Computed values

crystal; space group; case; functional; result; experiment
LiMgGa; P6̄2m; -; DFT-PBE; volume 18.1 Å^3/atom; -
ilmenite-type NiMnO₃; -; -; r²SCAN+U; electron effective mass 4.28 mₑ; -
ZrTiGa; P6₃/mmc; -; DFT-PBEsol; magnetization M 0.00 μ_B/atom; -
LiThCuP₂; P3̄m1; -; DFT (r2SCAN); "crystallographic density Dx 6.28 g/cm3; decomposition energy ΔEd (compound minus competing phases) 21 meV/atom; atomization energy per atom 4.68 eV per atom"; -
BaCaRh₂H₆; Fm3̄m; -; DFT-PBEsol; "crystallographic density Dx 6.12 g/cm3; density of states at the Fermi level 0.19 per eV per atom"; -
CuI; P-3m1; -; hybrid DFT (HSE06); volume 30.4 Å^3/atom; CuI (F-43m): volume = 27.74 Å³/atom (diffraction)
Cu₂MgSiSe₄; Pmn2₁; -; DFT (r2SCAN); magnetization M 0.00 μ_B/atom; -
CuIn2Se4; I-4; -; r²SCAN+rVV10; "crystallographic density Dx 5.61 g/cm3; decomposition energy ΔEd (compound minus competing phases) 52 meV/atom; atomization energy per atom 3.39 eV per atom; density of states at the Fermi level 0.68 per eV per atom"; -
RbCaIrH₆; P3m1; wavelength: 1064; at 1064 nm, r²SCAN carried to HSE06's gap by Miller's rule; "d_eff (1064 nm, best phase-matching direction) 3.19 pm/V; nonlinear optical figure of merit d²/n³ for phase matching at 1064 nm 1.81 pm²/V²; d_powder(1064 nm) 2.66 pm/V; maximum SHG coefficient d for parallel pump and harmonic polarizations at 1064 nm 3.79 pm/V"; -
TaAl; P4/mmm; -; r²SCAN, from the Fermi surface; average plasma frequency 5.45 eV; -
Sr₅Ni₂Se₃; Cmmm; -; DFT (r2SCAN); formation energy per atom -1.37 eV per atom; -
Ca₂MnZnSb₂F₂; Pccm; -; hybrid DFT (HSE06); theoretical direct gap Eg^dir 1.42 eV; -
Si₂IBr; P3m1; -; r²SCAN+rVV10; "m*_DOS,e 0.31 mₑ; effective electron mass mn* in the direction of lowest mass 0.27 mₑ; maximum directional electron effective mass 0.48 mₑ; splitting between the lowest and next conduction bands at the conduction band minimum 1.08 eV; density of states effective mass of holes mdh 1.78 mₑ; smallest principal effective mass of holes 0.81 mₑ"; -
LaGa2; P6/mmm; -; r²SCAN+rVV10; "lowest zone-centre optical mode frequency 67 cm⁻¹; maximum zone-center phonon frequency without the nonanalytic correction 250 cm⁻¹"; -
corundum-type vanadium sesquioxide; R3̄c; -; r²SCAN+rVV10; "largest atomic magnetic moment 1.35 Bohr magnetons; magnetic polarization J 0.00 T"; ordered moment = 1.2 μB (for V)
BiTaO₂F₄; I4̄m2; -; hybrid DFT (HSE06); theoretical energy gap 3.49 eV; -